Simulation summary

[r²SCAN+rVV10] SiSe2 in Fdd2, spin polarization neglected: volume per atom = 27.6 Å³/atom [expt.: SiSe2 (Ibam): volume 28.25 Å³/atom (diffraction)]
[r²SCAN+rVV10] ilmenite-type ZnSnO3: volume per atom = 11.3 Å³/atom
[DFT-r2SCAN] Cd15Be8PdO24 in P1: volume per atom = 12.0 Å³/atom
[DFT-r2SCAN] W2NiP3 in C2/m: volume per atom = 14.0 Å³/atom